Hf in P6/mmm by PET-OMat-S (machine-learned potential) -> K$_0$ 96 GPa [expt.: Hf (hcp, P63/mmc): bulk modulus 109 GPa]
hexagonal close-packed zinc by DFT (PBEsol) -> K$_0$ 84 GPa [expt.: bulk modulus 59.8 GPa (hcp)]
β-tin monotelluride by DFT (PBEsol) -> K$_0$ 48 GPa [expt.: bulk modulus 45.7 GPa (cubic, single crystal, 80 K, from single-crystal elastic constants)]
cesium iodide in Fm-3m by DFT-LDA -> K$_0$ 13 GPa [expt.: CsI (Pm-3m): bulk modulus 12.7 GPa]
C1 N1 Nb1 Ti1 in P3m1 by DFT (PBEsol) -> K$_0$ 277 GPa
C4 Nb1 Zr3 in Pm-3m by PET-OMAD-S (machine-learned potential) -> K$_0$ 227 GPa
Ba in Fm-3m by PET-OMAD-S (machine-learned potential) -> K$_0$ 7 GPa [expt.: Ba (Im-3m): bulk modulus 9.4 GPa (experimental value quoted from the phonon study of Mizuki et al. 1985)]
K3Sb in P63/mmc by DFT (PBEsol) -> K$_0$ 13 GPa
Cu2 Hf1 In1 in Fm-3m by DFT (PBEsol) -> K$_0$ 139 GPa
La3ZnAg2 in P-3m1 by PET-OMAD-S (machine-learned potential) -> K$_0$ 52 GPa
Cl1 F3 Rb4 in Pm-3m by DFT (PBE) -> K$_0$ 20 GPa
NaCl-type scandium arsenide by r2SCAN meta-GGA -> K$_0$ 92 GPa